[rSCAN] La2Ir2Ga3Sb3 (Cm), +2% biaxial strain in the (001) plane: near-Fermi-level density of states (DOS, window half-width ≈ 0.2 eV) = 0.316 states/eV per atom
[r²SCAN+rVV10] TiMoC2 (R-3m): near-Fermi-level density of states (DOS, window half-width ≈ 0.2 eV) = 0.305 states/eV per atom, average vF = 5.611 10⁵ m/s
[PBE+U] Sr2Eu2Pd7Sn9 (P-4m2): cell parameter a = 4.630 Å, unit cell dimension c = 22.73 Å
[MACE-MPA-0 (machine-learned potential)] HfNb2TiSi4 (R3m): elastic tensor component C44 = 109.5 GPa, Voigt-Reuss-Hill Poisson ratio ν_VRH = 0.277, polycrystalline longitudinal sound velocity = 5.710 km s⁻¹, polycrystalline transverse sound velocity = 3.171 km s⁻¹, Debye temperature from elastic constants = 408.3 K
[RPBE] IrCu6Al (R-3m), -3% biaxial strain in the (0001) plane: near-Fermi-level density of states (DOS, window half-width ≈ 0.2 eV) = 0.494 states/eV per atom
[AM05] Ga2AlPAs2 (P3m1), +0.75% biaxial strain in the (11-20) plane: calculated minimum direct band gap = 0.934 eV
[MACE-MPA-0+D3(BJ) (machine-learned potential)] CuAsBr2I2 (P2/m), at 1.5 GPa: volume per atom = 27 Å³/atom
[DFT (LDA)] zirconium monosilicide (F-43m), at 12 GPa: average vF = 2.756 10⁵ m/s
[DFT-PBE] fluorite-type barium difluoride: ρ = 4.705 g cm⁻³, average nearest-neighbor distance ⟨dNN⟩ = 2.719 Å, cell parameter a = 6.279 Å, average Ba-site bond length (8 nearest neighbors) = 2.719 Å [measured: density = 4.88 g/cm³ (fluorite, single crystal, theoretical (X-ray) density), a = 6.2 Å (cF12)]
[DFT-PBE] TaNbO5 (Pm), +2% uniaxial strain along [001]: electron effective mass m* = 0.68 m₀
[PET-MAD-S 1.6 (machine-learned potential)] CuIn (R-3m), at 15 GPa: volume per atom = 15 Å³/atom
[DFT-PBEsol] cubic CsPbBr3 (Pm-3m), +1.5% biaxial strain in the (001) plane: calculated VBM–CBM gap = 1.3 eV
[r²SCAN+rVV10] B1 gallium(III) phosphide, at 1.5 GPa: volume per atom = 16 Å³/atom [measured: GaP (F-43m) at ambient pressure: volume = 20.24 Å³/atom (diffraction)]
[PET-OMat-S (machine-learned potential)] WMoN2 (Pmma): G_VRH = 221.2 GPa, VRH-averaged elastic modulus E = 548.4 GPa
[PET-MAD-S 1.6 (machine-learned potential)] HfTa3Si4 (Pmm2) (remark: doubtful: it relaxed to a cell whose proportions differ from the given one's by over 8%; without LO-TO splitting): top zone-centre optical mode = 422 cm⁻¹
[DFT-PBE] MnFeAs (P4/nmm): near-Fermi-level density of states (DOS, window half-width ≈ 0.4 eV) = 0.753 states/eV per atom, highest spin moment of any atom = 3.200 μB [measured: ordered moment = 3.6 μB (Cu2Sb type, for Mn, M(II) site, mainly Mn)]